Calculated properties

Li₄₇MoO₂₄ (space group Pm, monoclinic) was studied in DFT-r2SCAN, where its largest atomic moment equals 2.12 μB, its magnetisation equals 0.00 T and its lead of parallel spins over the best other order equals -2 meV per magnetic atom.
Within r2SCAN+U, Ge₇V₃O₂₀ (space group Cmmm, orthorhombic) (remark: the magnetic order is undecided) is found to have a largest atomic moment of 0.83 μB, a magnetisation of 0.12 T and a lead of parallel spins over the best other order of 0.0 meV per magnetic atom.
FeBAs (space group Cmcm, orthorhombic) was studied in DFT-r2SCAN (remark: the magnetic order is undecided), where its largest atomic moment equals 1.63 μB, its magnetisation equals 0.00 T, its size of the spin polarisation at Fermi level equals 0.00 % and its lead of parallel spins over the best other order equals -2 meV per magnetic atom.
YScSi (space group I4/mmm, tetragonal) was studied in DFT-r2SCAN, where its largest atomic moment equals 0.22 μB, its magnetisation equals 0.14 T, its size of the spin polarisation at Fermi level equals 44 % and its lead of parallel spins over the best other order equals 11 meV per magnetic atom.
Cu2Sb-type MnAlGe (space group P4/nmm) was studied in DFT-r2SCAN, where its largest atomic moment equals 2.56 μB, its magnetisation equals 0.62 T, its size of the spin polarisation at Fermi level equals 45 % and its lead of parallel spins over the best other order equals 24 meV per magnetic atom. Measurements on MnAlGe (P4/nmm) find an ordered moment of 1.7 μB (Cu2Sb type, for Mn, M(I) site) and a saturation magnetisation of 0.36 T.
Within r2SCAN+U, Sr2ScV2O9 (space group P21/m) (remark: the magnetic order is undecided) is found to have a largest atomic moment of 0.75 μB, a magnetisation of 0.06 T and a lead of parallel spins over the best other order of 0.0 meV per magnetic atom.
Within DFT-r2SCAN, CoRh2Zn (space group P4/mmm) is found to have a largest atomic moment of 2.45 μB, a magnetisation of 0.85 T, a size of the spin polarisation at Fermi level of 75 % and a lead of parallel spins over the best other order of 64 meV per magnetic atom.
Within DFT-r2SCAN, Gd₈RhTa₇O₃₂ (space group C2, monoclinic) (remark: the magnetic order is undecided) is found to have a largest atomic moment of 6.87 μB, a magnetisation of 0.50 T and a lead of parallel spins over the best other order of -5 meV per magnetic atom.
Ac₂FeGaO₆ (space group C2/m, monoclinic) was studied in DFT-HSE06, where its largest atomic moment equals 4.02 μB, its magnetisation equals 0.00 T and its lead of parallel spins over the best other order equals -24 meV per magnetic atom.
Within DFT-r2SCAN, Hf₂CoBi (space group P4/nmm, tetragonal) (remark: the magnetic order is undecided) is found to have a largest atomic moment of 1.52 μB, a magnetisation of 0.13 T, a size of the spin polarisation at Fermi level of 29 % and a lead of parallel spins over the best other order of 0.0 meV per magnetic atom.
Within DFT-r2SCAN, Sc5Re2O12 (space group C2/m) is found to have a largest atomic moment of 0.22 μB, a magnetisation of 0.00 T and a lead of parallel spins over the best other order of -3 meV per magnetic atom.
Within r2SCAN0, Er6AuAl5O18 (space group P21) (remark: 4f moments left out) is found to have a largest atomic moment of 0.95 μB and a magnetisation of 0.08 T.
Within DFT-r2SCAN, Ti₁₀O₁₉ (space group P1̄, triclinic) (remark: the magnetic order is undecided) is found to have a largest atomic moment of 0.26 μB, a magnetisation of 0.04 T, a size of the spin polarisation at Fermi level of 79 % and a lead of parallel spins over the best other order of -3 meV per magnetic atom.
Within DFT-r2SCAN, Na₁₃Nb₄O₁₇ (space group P1̄, triclinic) (remark: the magnetic order is undecided) is found to have a largest atomic moment of 0.85 μB, a magnetisation of 0.03 T and a lead of parallel spins over the best other order of 0.0 meV per magnetic atom.
Within r2SCAN+U, Ti3V5O16 (space group Cm) is found to have a largest atomic moment of 0.85 μB, a magnetisation of 0.22 T and a lead of parallel spins over the best other order of 3 meV per magnetic atom.
Ca₇Cu₁₆PdO₃₂ (space group P2, monoclinic) was studied in r2SCAN+U (remark: the magnetic order is undecided), where its largest atomic moment equals 0.43 μB, its magnetisation equals 0.02 T, its size of the spin polarisation at Fermi level equals 27 % and its lead of parallel spins over the best other order equals 2 meV per magnetic atom.
Ca₁₅NiO₁₆ (space group Immm, orthorhombic) was studied in r2SCAN0 (remark: the magnetic order is undecided), where its largest atomic moment equals 1.79 μB and its magnetisation equals 0.00 T.
Within r2SCAN+U, Sr7CrTa4V4O24 (space group P-42m) (remark: the magnetic order is undecided) is found to have a largest atomic moment of 3.28 μB, a magnetisation of 0.09 T and a lead of parallel spins over the best other order of -12.3 meV per magnetic atom.
Fe₃Al₃Si₂ (space group P1̄, triclinic) was studied in DFT-r2SCAN, where its largest atomic moment equals 1.38 μB, its magnetisation equals 0.00 T and its size of the spin polarisation at Fermi level equals 0.00 %.
CuMgO2 (space group Cmme) was studied in r2SCAN+U+rVV10, where its largest atomic moment equals 0.63 μB, its magnetisation equals 0.00 T and its lead of parallel spins over the best other order equals -101 meV per magnetic atom.
Within r2SCAN+U+rVV10, GdTi₁₆Ge₁₅O₄₇N (space group P1, triclinic) (remark: the magnetic order is undecided) is found to have a largest atomic moment of 6.84 μB, a magnetisation of 0.08 T and a lead of parallel spins over the best other order of 0.0 meV per magnetic atom.
Within r2SCAN+rVV10, Hf4Te9 (space group P-3m1) (remark: the magnetic order is undecided) is found to have a largest atomic moment of 0.08 μB, a magnetisation of 0.01 T, a size of the spin polarisation at Fermi level of 19 % and a lead of parallel spins over the best other order of 0.7 meV per magnetic atom.
karelianite (V₂O₃) was studied in DFT-HSE06 (remark: the magnetic order is undecided), where its largest atomic moment equals 1.48 μB, its magnetisation equals 0.00 T and its lead of parallel spins over the best other order equals -26.5 meV per magnetic atom. In the lab, V2O3 (R-3c) shows an ordered moment of 1.2 μB (for V).
Within DFT-r2SCAN, Ni₉RuCu₂ (space group P3̄m1, trigonal) is found to have a largest atomic moment of 1.29 μB, a magnetisation of 0.64 T, a size of the spin polarisation at Fermi level of 46 % and a lead of parallel spins over the best other order of 28 meV per magnetic atom.
Cu₃Be₅Fe₂O₅ (space group P3m1, trigonal) was studied in DFT-r2SCAN (remark: the magnetic order is undecided), where its largest atomic moment equals 3.07 μB, its magnetisation equals 0.54 T, its size of the spin polarisation at Fermi level equals 51 % and its lead of parallel spins over the best other order equals 0.0 meV per magnetic atom.
Within r2SCAN+rVV10, Zr₂TiTe₂ (space group I4/mmm, tetragonal) is found to have a largest atomic moment of 1.30 μB, a magnetisation of 0.00 T, a size of the spin polarisation at Fermi level of 0.00 % and a lead of parallel spins over the best other order of -149 meV per magnetic atom.
Gd3BiO3 (space group C2/m) was studied in DFT-r2SCAN, where its largest atomic moment equals 6.86 μB, its magnetisation equals 0.00 T and its lead of parallel spins over the best other order equals -9 meV per magnetic atom.
ZnNiGeO4 (space group Imma) was studied in r2SCAN+U, where its largest atomic moment equals 1.68 μB, its magnetisation equals 0.00 T and its lead of parallel spins over the best other order equals -6 meV per magnetic atom.
Within r2SCAN+U+rVV10, Co₂TaSbO₆ (space group R3, rhombohedral) is found to have a largest atomic moment of 2.62 μB, a magnetisation of 0.00 T and a lead of parallel spins over the best other order of -2 meV per magnetic atom.
SrBi₇Cu₇RuO₈Se₈ (space group Pm, monoclinic) was studied in DFT-r2SCAN (remark: the magnetic order is undecided), where its largest atomic moment equals 2.12 μB and its magnetisation equals 0.08 T.
Within DFT-r2SCAN, ReB2-type MnB₂ is found to have a largest atomic moment of 0.62 μB, a magnetisation of 0.00 T and a size of the spin polarisation at Fermi level of 0.00 %. In experiments on MnB2 (AlB2 type, P6/mmm), the saturation moment per atom is 0.0833 μB (bulk magnetic measurements). In experiments on MnB2 (P6/mmm), the ordered moment is 2.6 μB (for Mn, 77 K).
Within BEEF-vdW, Fe₃Pt (space group Pm3̄n, cubic) is found to have a largest atomic moment of 2.86 μB, a magnetisation of 1.92 T, a size of the spin polarisation at Fermi level of 69 % and a lead of parallel spins over the best other order of 180 meV per magnetic atom. Measurements on Fe3Pt (Cu3Au (L1_2) type, ordered, Pm-3m) find a saturation moment per atom of 2.2 μB (extrapolated to 0 K, magnetization). Measurements on Fe3Pt (Pm-3m) find an ordered moment of 2.7 μB (for Fe).